At the DFT (PBEsol) level, Lu (P63/mmc) shows a volume per atom of 28 Å³ per atom. In experiments on it, the volume is 29.50 Å³/atom (diffraction).
According to PBE+D3(BJ), WVS4 (P-6m2) ([1-100] axis strained uniaxially by -0.5%) has a lattice constant a of 3.135 Å, a lattice constant c of 11.85 Å, a volumetric mass density of 5.955 g cm⁻³, a mean nearest-neighbour distance of 2.369 Å, a minimum first-shell distance around S of 2.338 Å and a maximum distance from S to its first-shell neighbors of 2.405 Å.
At the GFN1-xTB (tight binding) level, GeSi2N4 (Cc) (+1% biaxial strain in the (001) plane) shows a volume per atom of 11 Å³ per atom.
According to PBE0@PBE, h-BN-type MgO (at a pressure of 4 GPa) has a theoretical energy band gap of 5.9 eV. As measured, MgO (Fm-3m) at ambient pressure has a band gap of 7.8 eV.